Computed values

PET-MAD-S 1.6 (machine-learned potential) predicts that rhombohedral FrK<sub>2</sub>Au<sub>3</sub>Bi<sub>2</sub> [R-3m] has a volume of 34.3 Å³ per atom. PET-OMAD-S+D3(BJ) (machine-learned potential) gives GaAl4P4Sb [C2] a volume of 21.3 Å³ per atom. MACE-MPA-0 (machine-learned potential) predicts that orthorhombic TlCuZrSe<sub>3</sub> [Cmcm] has a volume of 24.9 Å³ per atom. GGA-PBEsol gives hexagonal Pd<sub>6</sub>Ge<sub>2</sub>S [P-62m] a volume of 14.5 Å³ per atom. HSE06 predicts that tetragonal CdSe [P4<sub>2</sub>/mnm] has a volume of 30.5 Å³ per atom. When CdSe (P63mc) is measured, the volume is 28.05 Å³/atom (diffraction). HSE06 gives monoclinic KHO [P2<sub>1</sub>/c] a volume of 14.1 Å³ per atom. In experiments on it, the volume is 14.04 Å³/atom (diffraction). GGA-PBEsol predicts that monoclinic Ta<sub>2</sub>Pd<sub>4</sub>Au<sub>3</sub> [C2/m] has a volume of 15.7 Å³ per atom. GGA-PBEsol predicts that cubic Po<sub>2</sub>S<sub>3</sub>O [Pn-3m] has a volume of 21.5 Å³ per atom. HSE06+D3 gives trigonal As<sub>2</sub>Se<sub>3</sub> [P-3m1] a volume of 23.2 Å³ per atom. As measured, As2Se3 (P21/c) has a volume of 25.93 Å³/atom (diffraction). MACE-MPA-0 (machine-learned potential) predicts that orthorhombic RuCo<sub>2</sub>Ni<sub>2</sub>RhAl<sub>6</sub> [Pmm2] has a volume of 12.4 Å³ per atom. HSE06 predicts that hexagonal PbS [P6<sub>3</sub>/mmc] has a volume of 26.9 Å³ per atom. Measurements on PbS (Fm-3m) find a volume of 25.86 Å³/atom (120 K, diffraction). HSE06 gives rhombohedral K<sub>3</sub>LaBr<sub>6</sub> [R-3] a volume of 41.8 Å³ per atom.